Computed values

crystal; symmetry; case; theory; result; observed
Na2WO4; Fd-3m; -4.5% uniaxial strain along [111]; DFT (PBEsol); electron effective mass m* 0.52 m_e; -
Fe6Co5Pt; Pmmm; -; rSCAN; "electronic density of states near the Fermi level (within about 0.4 eV) 0.631 states/eV per atom; near-E_F spin polarization -59.45 %; max. atomic spin moment m_s 3.044 μB"; -
CuGa2; P-3m1; fixed Al2Cu cell; DFT (PBE); "mean distance to the closest neighbouring atom 2.575 Å; Ga-site bond length averaged over the 12 nearest neighbours 2.782 Å"; -
Cd2HgS2Se; P3m1; +1.6% (0001) biaxial strain; Stillinger-Weber (force field); "strain energy 4.762 meV/atom; ⟨σ_∥⟩ (tension positive) 1.810 GPa"; -
Ag3Cu2PdSn2; R3m; -; DFT (PBE); electronic density of states near the Fermi level (within about 0.2 eV) 0.292 states/eV per atom; -
AlC2GaW4; P-6m2; ε_[0001] = +0.5%, uniaxial; CHGNet 0.3.0 (machine-learned potential); "strain energy 0.059 meV/atom; axial stress under uniaxial loading (tensile positive) 0.254 GPa"; -
SrCa; Pm-3m; -; PET-OMat-S (machine-learned potential); compression modulus 13 GPa; -
PbSe2Zn; R3m; -; DFT (PBEsol); cell volume per atom 29 Å3/atom; -
BaO6SrTiZr; Pmm2; +1.5% strain along [001], no Poisson relaxation; DFT (PBE); calculated lowest direct bandgap 2.474 eV; -
AlRu3Si2W3; P-62m; -; DFT (PBE); "a 6.150 Å; c 3.999 Å; volumetric mass density 11.89 g cm⁻³; mean distance to the closest neighbouring atom 2.466 Å; shortest W–X distance (X in the first shell) 2.688 Å; maximum first-shell bond length around tungsten 3.385 Å"; -
wurtzite AlN; P63mc; -; DFT (PBE); "VRH shear modulus G 121.4 GPa; aggregate Young's modulus Y (VRH) 301.4 GPa; total energy per atom referenced to the zinc-blende (B3) structure -21.43 meV/atom; Poisson's ratio ν_H in the Hill approximation 0.241; empirical-model Hv 18.33 GPa"; shear modulus 130 GPa (polycrystal, ultrasonic), Young's modulus 310 GPa (ceramic, 99.8% purity), Poisson's ratio 0.238 (ceramic), Knoop hardness 1200 kgf/mm² (ceramic, 100 g load)
lithium nitrate (LiNO3); R-3c; ε_[11-20] = -0.5%, uniaxial; PBEsol+D3(BJ); cell volume per atom 9 Å3/atom; -
TiNbGe4; F222; -; r2SCAN meta-GGA; cell volume per atom 16 Å3/atom; -
CsLuO6Ti2; Amm2; -; HSE06 hybrid DFT; calculated energy gap 4.0 eV; -
coesite (silicon(IV) oxide); C2/c; +0.75% (001) biaxial strain; BKS (force field); "strain energy 0.914 meV/atom; ⟨σ_∥⟩ (tension positive) 1.718 GPa"; -
S2SeTeZr2; Pm; fixed Mo2S2SeTe cell; vdW-DF; electronic density of states near the Fermi level (within about 0.4 eV) 0.622 states/eV per atom; -
Cd3Se2Te2Zn; Cm; ε_[001] = -1%, uniaxial; DFT (PBE); cell volume per atom 31 Å3/atom; -
Mn5Si3-type Zr5Si3; P63/mcm; -; DFT (PBE); cell volume per atom 19 Å3/atom; volume 18.71 Å³/atom (diffraction)
Nb2S3Se; P3m1; -2% (0001) biaxial strain; GFN1-xTB (tight binding); calculated energy gap 0.0 eV; -
P2Se3Y4; P-6m2; -; MACE-MPA-0 (machine-learned potential); compression modulus 55 GPa; -
cubic perovskite yttrium monoaluminate; -; under 15 GPa pressure; HSE06@PBE; calculated energy gap 4.8 eV; -
Mg2MnSe3; C2/m; -1% biaxial strain in the (100) plane; DFT (PBEsol); "a 6.589 Å; cell parameter along the b axis 11.36 Å; c 3.854 Å; volumetric mass density 4.831 g cm⁻³; mean distance to the closest neighbouring atom 2.674 Å; shortest Mn–X distance (X in the first shell) 2.673 Å"; -
zinc silicon nitride (ZnSiN2); R3m; -; DFT (PBEsol); electron effective mass m* 0.22 m_e; -
Ti2TaNbW4; P2/m; -; DFT (PBE); electronic density of states near the Fermi level (within about 0.2 eV) 1.145 states/eV per atom; -